DFT results

With PBEsol, we obtain for SrZn₅ in P6/mmm, No. 191 a calculated band gap of 0.0 eV. With MS2, we obtain for Ir2B3 in C2/m (+1.5% uniaxial strain along [001]) a calculated band gap of 0.0 eV. With GFN1-xTB (tight binding), we obtain for Ge₃Si₁₃ in Cm, No. 8 a calculated band gap of 0.4 eV. Calculations on CsNa₂CuS₂ in P4mm, No. 99 with LDA yield a calculated band gap of 0.4 eV. With HSEsol, we obtain for GaAlAs2 in P3m1 (P3m1 order with 50% unlike pairs) a calculated band gap of 1.5 eV. With PBEsol, we obtain for Ga₂AlAs₃ in Imm2, No. 44 (+1.6% (001) biaxial strain, out-of-plane dimension fixed) a calculated band gap of 0.6 eV. With PBE, we obtain for K₄Sb₃ in Cmcm, No. 63 a calculated band gap of 0.0 eV. Calculations on Sn₃Ge₃N₈ in R3, No. 146 with HSE06@PBE yield a calculated band gap of 1.8 eV. Calculations on Ba₂BiTaO₆ in I4/m, No. 87 with HSE06@PBE yield a calculated band gap of 3.9 eV. Measurements on Ba2BiTaO6 (R-3) find a band gap of 3.2 eV (film, 40 nm, optical absorption). With PBEsol, we obtain for Ba₃SiO in Pm3̄m, No. 221 a calculated band gap of 0.0 eV. Experimentally, Ba3SiO (orthorhombic inverse perovskite, Pnma) has a band gap of 0.62 eV (ceramic, 300 K, diffuse reflectance). With HSE06@PBE, we obtain for Zn₂SiO₄ (zinc silicate) in I4/mmm, No. 139 a calculated band gap of 3.0 eV. As measured, Zn2SiO4 (willemite, R-3) has a band gap of 5.4 eV. Calculations on Sn₂InTaO₆ in P4/mmm, No. 123 with PBEsol yield a calculated band gap of 1.5 eV. Calculations on AgBiI₄ (silver bismuth tetraiodide) in Imma, No. 74 (shear strain of +1.5% between the [100] and [001] directions) with PBE0@PBE yield a calculated band gap of 2.7 eV. Measurements on unstrained AgBiI4 (rudorffite, hexagonal setting, R-3m) find a band gap of 1.72 eV (powder, UV-vis diffuse reflectance). With HSE06@PBE, we obtain for Rb2Mg2SbBi in P4mm (-2% uniaxial strain along [001]) a calculated band gap of 1.3 eV. With PBE, we obtain for scheelite-type PWO in I4₁/a, No. 88 (6 GPa) a calculated band gap of 3.1 eV. Experimentally, PbWO4 (I41/a) at ambient pressure has an optical gap of 4.3 eV (exciton peak from polarized reflectivity). Calculations on cotunnite-type barium hydride with PBE+D3 yield a calculated band gap of 2.8 eV. With LDA, we obtain for Y₂BiSbO₇ in Imma, No. 74 (shear strain of +5.4% between the [001] and [010] directions) a calculated band gap of 2.5 eV. With r2SCAN+rVV10, we obtain for SnOS in P4/nmm, No. 129 a calculated band gap of 0.0 eV. Calculations on Al2PSb in R3m with PBE yield a calculated band gap of 0.5 eV. With PBE0@PBE, we obtain for AgGaSeS in I212121 (-3% biaxial strain in the (001) plane, other dimensions held) a calculated band gap of 2.7 eV. Experiment gives AgGaSeS (alloy, I-42d) a band gap of 2.33 eV (nanostructure, UV-vis absorption edge extrapolation). With PBEsol, we obtain for SrInMnO4 in I4mm (remark: not the ground state) a calculated band gap of 0.0 eV. With HSE06@PBE, we obtain for a free-standing 2D crystal of Mo₄Se₇S (isotropic in-plane strain of +2%) a calculated band gap of 1.8 eV. With HSE06@PBE, we obtain for Cd₂SSe in P3m1, No. 156 (under uniaxial strain of +0.75% in the [0001] direction) a calculated band gap of 1.4 eV. Calculations on ZnPbPSb in Pmm2, No. 25 (in the ZnSnPSb lattice) with PBE yield a calculated band gap of 0.0 eV. With PBEsol, we obtain for GaAl₄P₅ in Imm2, No. 44 (in the GaAl₄As₅ lattice) a calculated band gap of 1.7 eV. Calculations on SbFeO3 in R3m with revTPSS (remark: not the ground state) yield a calculated band gap of 0.0 eV. With PBE+D3(BJ), we obtain for SnGe3 in R3m (+2% biaxial strain in the (11-20) plane, other dimensions held) a calculated band gap of 0.0 eV. Calculations on MgSnO₂ in P4mm, No. 99 (4 GPa) with LDA (VWN) yield a calculated band gap of 0.9 eV. Calculations on AgCd₂CCl in Pmm2, No. 25 (Pmm2-type ordering) with r2SCAN yield a calculated band gap of 1.0 eV. Calculations on ZrTl in P4/nmm, No. 129 (in the ZrAg lattice) with PBEsol yield a calculated band gap of 0.0 eV. Calculations on PbO in Pmn21 (-1.6% biaxial strain in the (010) plane) with rev-vdW-DF2 yield a calculated band gap of 1.6 eV. Experiment gives unstrained PbO (phase not stated) a band gap of 2.8 eV. Calculations on wurtzite SiGe in P6₃mc, No. 186 (under uniaxial strain of -1.5% in the [112̄0] direction) with mBJ yield a calculated band gap of 0.9 eV. When Si0.5Ge0.5 (alloy, amorphous) is measured, the optical gap is 1.45 eV (film, hydrogenated a-Si,Ge:H, about 50 at.% Ge, glow discharge, Tauc plot).